Calculated properties

We ran LDA on 3R-TaSe2 (P = 2 GPa) and found that its calculated band gap is 0.0 eV. Experiment gives TaSe2 (R3m) at ambient pressure a band gap of 0 eV (a metal, no gap).
We ran r2SCAN on cubic RbBaP in F-43m and found that its unit cell dimension a is 7.786 Å, its mass density is 3.572 g/cm3 and its average distance from each atom to its closest neighbor is 3.371 Å.
We ran SevenNet-l3i5 (machine-learned potential) on trigonal Sc2InAlN4 in P3m1 and found that its ΔHf is -1.1 eV/atom.
We ran r2SCAN on tetragonal MoRu2Co in P4/mmm (in the unit cell of TaRu2Co) and found that its magnetization M is 0.1 μB/atom.
When NbGaN2 in P3m1 is calculated with HISS+SOC, the calculated band gap is 0.0 eV.
When trigonal Cs2LiAlCl6 in P-3m1 is calculated with r2SCAN, the cell volume per atom is 27 Å³ per atom.
We ran SevenNet-0 (machine-learned potential) on tetragonal ZrAuCu in I4mm and found that its G_VRH is 19.74 GPa, its polycrystalline Young's modulus (Hill) is 56.77 GPa, its single-crystal elastic constant C11 is 159.7 GPa, its single-crystal elastic constant C12 is 149.6 GPa, its single-crystal elastic constant C13 is 145.4 GPa and its single-crystal elastic constant C33 is 181.7 GPa.
We ran PET-MAD-S 1.6 (machine-learned potential) on RuZn2Pd in Cmmm and found that its cell volume per atom is 14 Å³ per atom.
We ran MACE-MPA-0+D3(BJ) (machine-learned potential) on orthorhombic SmYO2Br2 in Imma (+0.5% (001) biaxial strain) and found that its strain energy is 0.439 meV/atom and its avg. in-plane stress (+ = tension) is 0.665 GPa.
We ran PBEsol on orthorhombic WMoRu4Cu2 in Amm2 and found that its density of states N(E) averaged over approximately EF ± 0.2 eV is 0.955 states/eV per atom, its G_VRH is 107.4 GPa, its polycrystalline Young's modulus (Hill) is 287.1 GPa, its Poisson's ratio (Hill) is 0.337, its longitudinal sound velocity vl (polycrystalline) is 5.878 km s⁻¹ and its polycrystalline shear wave velocity is 2.917 km s⁻¹.
When trigonal In2Al2NSb3 in P3m1 is calculated with PBEsol, the cell volume per atom is 27 Å³ per atom.
We ran mBEEF on hexagonal Sr3Si5 in P-62m and found that its cell volume per atom is 26 Å³ per atom.
We ran GW (G0W0 from r²SCAN) on orthorhombic CdZn3Se4 in Amm2 and found that its calculated Eg^dir is 2.324 eV. When CdZn3Se4 (alloy, F-43m) is measured, the band gap is 2.46 eV (film, 15 K, photoluminescence).
We ran PBEsol on L12 Ni3Al (+2% strain along [001], no Poisson relaxation) and found that its magnetization M is 0.2 μB/atom. As measured, unstrained Ni3Al (L12, Pm-3m) has a saturation moment per atom of 0.0575 μB.
When Rb3PSe4 in I-43m (on the lattice of Rb3SbSe4) is calculated with evGW0@PBEsol, the calculated Eg^dir is 4.049 eV.
We ran HSE06 on orthorhombic Ta3AlC in Cmcm and found that its density of states N(E) averaged over approximately EF ± 0.2 eV is 0.256 states/eV per atom.
We ran PET-OMat-S (machine-learned potential) on tetragonal Ag2CdSiS4 in I-42m and found that its bulk modulus is 57 GPa.
When orthorhombic MgCd3O4 in Cmmm is calculated with r²SCANh, the cell volume per atom is 12 Å³ per atom.
When cubic ZnPd2Cu in Fm-3m is calculated with HSE06 (remark: without LO-TO splitting), the highest optical phonon frequency at Γ is 205 cm-1.
When tetragonal BaCa3Se4 in P4/mmm is calculated with AM05, the cell volume per atom is 29 Å³ per atom.
We ran PBEsol on tetragonal PbNb2GaSb2 in P-4m2 (in the unit cell of GeNb2GaSb2) and found that its lowest optical phonon frequency at Γ (imaginary shown as negative) is 89.60 cm-1.
When monoclinic Li3H3P2 in Pm is calculated with r2SCAN, the ΔHf is -0.4 eV/atom.
When orthorhombic TaAu in Cmme is calculated with r2SCAN, the λe-ph is 0.595 and the electron mean free path at room temperature is 6.603 nm.
We ran optPBE-vdW on super-Cmcm InSb (uniaxial strain ε = +2.4% along [100]) and found that its lowest optical phonon frequency at Γ (imaginary shown as negative) is 12.31 cm-1.